Computed values

Crystal  Space group  System  Theory  Remark  Calculated minimum vertical gap between the valence and conduction bands [eV]  experimental value
CsInTe₂  C2/c  -  LAK  -  1.85  -
Ba₃Ta₂Se₉  P2₁/c  lattice parameters and atomic positions from r2SCAN+rVV10  B3LYP  it relaxed far from the starting structure  2.35  band gap 1.6 eV (monoclinic Ba3TM2Se9 type, powder, 298 K, UV-vis diffuse reflectance)
TiS₃  P2₁/m  -  MS2  -  0.51  band gap 0.9 eV (77 K, photocurrent spectroscopy)
tetragonal SrMoO₄  -  structure from r2SCAN relaxation  G0W0 from HSE06  -  6.58  -